Computed values

M06-SX gives MgHg3S4 (R3m) (+2.4% biaxial strain in the (0001) plane, other dimensions held) a calculated band gap of 1.00 eV.
PET-OMat-S (machine-learned potential) gives GdRhGa (Cmcm) a volume per atom of 19.8 Å^3/atom.
As measured, unstrained Ag3In (Pm-3m) has a volume of 17.79 Å³/atom (diffraction). vdW-DF2 predicts that alpha′-Ag₃In (Pm3̄m) (under uniaxial strain of -1.2% in the [110] direction) has a volume per atom of 21.7 Å^3/atom.
OFR2 gives LaCoSi₂ (Cmcm) an average DOS within approximately ±0.2 eV of the Fermi level of 0.597 states/eV per atom.